DFT results

When Zn2HgSeTe2 in P3m1 (biaxially strained by +4.5% in the (10-10) plane) is calculated with PET-OMAD-S (machine-learned potential), the atomic volume is 29.6 Å³ per atom.
When Al2GaIn4Sb7 in R3m is calculated with GGA-PBE, the ΔE_f is -0.12 eV atom⁻¹.
We ran GGA-PBEsol on a 2D form of Sn2Zr2TeS3Se4 (remark: doubtful) and found that its IP is 5.91 eV.
When ZnMgO2 in Imma is calculated with rigid-ion Morse (force field), the total-energy difference E − E(ordered R-3m) is 1.158 meV/atom.
We ran PBE+D3(BJ) on InBNSb in P-6m2 and found that its Voigt–Reuss–Hill shear modulus is 29.06 GPa, its VRH-averaged elastic modulus E is 75.29 GPa, its elastic stiffness constant C11 is 272.5 GPa, its elastic stiffness constant C12 is 126.8 GPa, its elastic stiffness constant C13 is 10.10 GPa and its elastic stiffness constant C33 is 27.87 GPa.
When 2H-SiC (biaxially strained by -1.2% in the (10-10) plane) is calculated with MEAM (force field), the atomic volume is 10.2 Å³ per atom. Experimentally, unstrained SiC (P63mc) has a volume of 10.34 Å³/atom (diffraction).
When ScLiS2 in R-3m (biaxially strained by -1% in the (0001) plane) is calculated with PBE+D3(BJ)-ATM (remark: without LO-TO splitting), the maximum zone-center phonon frequency (no LO-TO splitting) is 377 cm^-1.
When Nb3TaP4 in C2 is calculated with PET-OMAD-S (machine-learned potential), the bulk modulus K is 183 GPa.
We ran AM05 on Zn7CdO8 in Amm2 (in the MgZn7O8 lattice) and found that its CBM effective mass is 0.13 m_e.
We ran PET-OMat-S (machine-learned potential) on InBiGaAlSb4 in Aem2 (-3% biaxial strain in the (100) plane) and found that its strain-induced change in total energy is 7.961 meV/atom and its ⟨σ_∥⟩ (tension positive) is -1.054 GPa.
When AuNi in P4/mmm (ISPIN = 1) is calculated with GGA-PBE (remark: doubtful), the density of states within about 0.4 eV of the Fermi energy is 1.132 states/eV per atom.
When Sn2HfGeO8 in Pmmm is calculated with GGA-PBEsol (remark: without LO-TO splitting), the maximum zone-center phonon frequency (no LO-TO splitting) is 821 cm^-1.
When a sheet of ReSeTe is calculated with r²SCAN, the density of states within about 0.2 eV of the Fermi energy is 0.332 states/eV per atom.
We ran vdW-DF-C09 on CdAu3 in Pm-3m and found that its lowest optical phonon frequency at Γ (imaginary shown as negative) is 89.72 cm^-1.
We ran GGA-PBEsol on AlGa2ScN4 in P-42m (biaxially strained by +1% in the (001) plane) and found that its hole effective mass (harmonic mean over directions) is 1.671 m_e, its strain-induced change in total energy is 1.398 meV/atom and its ⟨σ_∥⟩ (tension positive) is 1.942 GPa.
We ran rVV10 on WTi3Se5TeS2 in P3m1 and found that its atomic volume is 22.4 Å³ per atom.
We ran GGA-PBEsol on GeSi2 in P3m1 and found that its ΔE_f is 0.01 eV atom⁻¹.
We ran PET-OMAD-S (machine-learned potential) on W3Ag2O9 in P-3m1 and found that its lowest optical phonon frequency at Γ (imaginary shown as negative) is 64.58 cm^-1.
When GeSe2 in P-3m1 is calculated with rev-vdW-DF2, the atomic volume is 22.9 Å³ per atom.
When Ga6PAs5 in P3m1 is calculated with GGA-PBEsol, the cell length a is 3.964 angstrom, the c lattice constant is 19.61 angstrom, the mass density is 5.127 g/cm³ and the average nearest-neighbor distance ⟨d_NN⟩ is 2.424 angstrom.
We ran PET-OMat-S (machine-learned potential) on Au7Fe in I4/mmm (+1% [110] uniaxial strain) and found that its strain-induced change in total energy is 0.106 meV/atom and its σ_uniaxial (tensile > 0) is 0.218 GPa.
We ran LDA on CSn3 in Pm (remark: doubtful: it includes the strain energy of another functional's geometry) and found that its ΔE_f is 0.55 eV atom⁻¹.
We ran GGA-PBEsol on SiCO4 in P2 and found that its atomic volume is 9.6 Å³ per atom.
We ran GGA-PBE on Bi2TiZn in P3m1 (biaxially strained by +2.4% in the (0001) plane) and found that its strain-induced change in total energy is 5.740 meV/atom and its ⟨σ_∥⟩ (tension positive) is 1.204 GPa.